Lattice constant a, by material and method

layered LiRhO2 (R-3m)
- calculated, PBE: 3.079 Å
- calculated, PBEsol: 3.047 Å
- calculated, r2SCAN: 3.04 Å
- calculated, HSE06: 3.021 Å
- lab: 3.018 Å (powder)
- lab: 3.02 Å (CsCl2I type)

Li2CaGeO4 (I-42m)
- calculated, PBEsol: 5.126 Å
- lab: 5.141 Å

YB12 (Fm-3m)
- calculated, PBEsol: 7.457 Å
- calculated, PBE: 7.49 Å
- calculated, r2SCAN: 7.49 Å
- lab: 7.5 Å
- lab: 7.503 Å (UB12 type)
- lab: 7.468 Å (cubic)

MnTe (F-43m)
- calculated, PBEsol: 6.242 Å
- calculated, HSE06: 6.419 Å
- calculated, r2SCAN: 6.38 Å
- lab: 6.338 Å (α, zinc blende, 298 K)

Be5Pt (F-43m)
- calculated, PBEsol: 5.941 Å
- calculated, PBE: 5.971 Å
- calculated, r2SCAN: 5.963 Å
- lab: 5.971 Å (single crystal, single-crystal X-ray diffraction)

cubic Li3Sb
- calculated, PBE: 6.551 Å
- calculated, PBEsol: 6.492 Å
- calculated, r2SCAN: 6.532 Å
- calculated, HSE06: 6.513 Å
- lab: 6.572 Å (β, BiF3 type)
- lab: 6.56 Å (β, cubic)

SrZnSi (P63/mmc)
- calculated, r2SCAN: 4.271 Å
- calculated, PBEsol: 4.237 Å
- lab: 4.3 Å (Ni2In type, X-ray diffraction)

elpasolite Cs2LiLaBr6 (Fm-3m)
- calculated, PBE: 11.44 Å
- calculated, r2SCAN: 11.32 Å
- lab: 11.279 Å (elpasolite (cubic K2NaAlF6 type), powder X-ray diffraction)
- lab: 11.289 Å (cubic elpasolite, X-ray diffraction refinement)

EuCd2As2 (P-3m1)
- calculated, PBEsol: 4.418 Å
- calculated, PBE: 4.508 Å
- lab: 4.442 Å (trigonal CaAl2Si2-type, single crystal, 300 K, single-crystal X-ray diffraction)
- lab: 4.44 Å (trigonal CaAl2Si2-type, powder XRD)

ScFe4Al8 (I4/mmm)
- calculated, PBE: 8.6 Å
- calculated, PBEsol: 8.519 Å
- calculated, r2SCAN: 8.612 Å
- lab: 8.602 Å
- lab: 8.623 Å (8 K)

pyrite-type IrTe2
- calculated, PBE+D3(BJ): 6.466 Å
- calculated, r2SCAN: 6.506 Å
- calculated, PBE: 6.541 Å
- lab: 6.432 Å (powder)

CeAl2 (Fd-3m)
- calculated, optB88-vdW: 7.972 Å
- calculated, r2SCAN: 7.959 Å
- calculated, PBEsol: 7.864 Å
- calculated, HSE06: 8.075 Å
- calculated, r2SCAN+rVV10: 7.96 Å
- calculated, r2SCAN+D4: 7.957 Å
- calculated, PBE0: 8.07 Å
- calculated, PBE: 7.959 Å
- lab: 8.09 Å (powder)

Cs2HfCl6 (Fm-3m)
- calculated, r2SCAN: 10.47 Å
- calculated, PBE: 10.73 Å
- calculated, HSE06: 10.67 Å
- calculated, PBEsol: 10.33 Å
- lab: 10.299 Å (12 K, powder X-ray diffraction)

K2NiF4-type Ca2GeO4 (I4/mmm)
- calculated, PBEsol: 3.738 Å
- calculated, HSE06: 3.734 Å
- lab: 3.7 Å (K2NiF4 type, 298 K, X-ray powder diffraction)

USbS (P4/nmm)
- calculated, PBEsol: 3.997 Å
- lab: 3.937 Å (ZrSiS type)

Li3OCl (Pm-3m)
- calculated, PBEsol: 3.841 Å
- calculated, LDA: 3.774 Å
- calculated, r2SCAN: 3.838 Å
- lab: 3.91 Å (antiperovskite)